Simulation summary

compound	symmetry	theory	result	experimental value
Au3HSe2O8	C2/m	r²SCAN	formation energy -0.46 eV/atom	-
KFeO2	Pna21	HSE06	largest atomic moment 3.72 μB; magnetisation 0.00 T; lead of parallel spins over the best other order -314 meV per magnetic atom	KFeO2 (Pbca): ordered moment 3.91 μB (for Fe)